Calculated properties

Q: What does r2SCAN give for Tl2Pt2O7 (Fd-3m) (no spin)?
A: The theoretical least direct gap is 1.06 eV.

Task: estimate the r²SCAN+rVV10 result for trigonal Sc$_{2}$Te$_{3}$ (P3m1).
Answer: density 4.68 g/cm³, energy above competing phases 214 meV/atom and cohesive energy 4.42 eV/atom
When Sc2Te3 (phase not stated) is measured, the density is 5.29 g/cm³ and the cohesive energy is 4.38 eV per atom (heats of formation).

Task: estimate the r2SCAN result for TcGaSi (I4mm).
Answer: density 8.02 g/cm³, energy above competing phases 51 meV/atom and cohesive energy 5.04 eV/atom

Q: What does r2SCAN give for BaB2O4 (Pbcn)?
A: The volume is 14 Å³ per atom.
As measured, BaB2O4 (R3c) has a volume of 13.92 Å³/atom (323 K, diffraction).

Task: estimate the r2SCAN result for an orthorhombic Mn$_{3}$Fe$_{13}$(010) slab (Amm2).
Answer: surface energy 2.2 J/m²

Q: What does r2SCAN give for tetragonal MnAl$_{2}$ (P4/mmm)?
A: The density is 3.95 g/cm³, the energy above competing phases is 112 meV/atom, the cohesive energy is 3.63 eV/atom and the states at Fermi level is 0.36 per eV per atom.

Q: What does r2SCAN give for orthorhombic Y$_{6}$MgFe$_{2}$ (Immm)?
A: The magnetic moment is 0.2 μB per atom.

Task: estimate the r2SCAN result for a dilute Sb impurity in monoclinic Nb$_{15}$C$_{8}$Sb (Cm).
Answer: heat of solution of the dopant 2.77 eV, heat of solution of the dopant at saturation 3.46 eV, change of volume by one atom of the dopant 2.7 Å³ and binding energy of the dopant with a vacancy 1.83 eV

Task: estimate the r2SCAN result for tetragonal EuC$_{2}$ (I4/mmm).
Answer: formation energy -0.2 eV per atom
In experiments on EuC2 (phase not stated), the formation enthalpy is -15 kcal/mol (298 K).

Task: estimate the an optimally tuned hybrid with spin-orbit coupling result for tetragonal AcNbO$_{4}$ (I4$_{1}$/a).
Answer: theoretical band gap 6.7 eV

Q: What does r2SCAN give for an AlB2-type HfB$_{2}$(10$\bar{1}$1) slab (P6/mmm)?
A: The surface energy is 3.0 J/m².

Task: estimate the the study of adsorption in HSE06+D4 (starting from r²SCAN's structures) result for an orthorhombic Cu$_{3}$Al(001) slab (Pmmn).
Answer: adsorption energy of S by HSE06+D4 -1.56 eV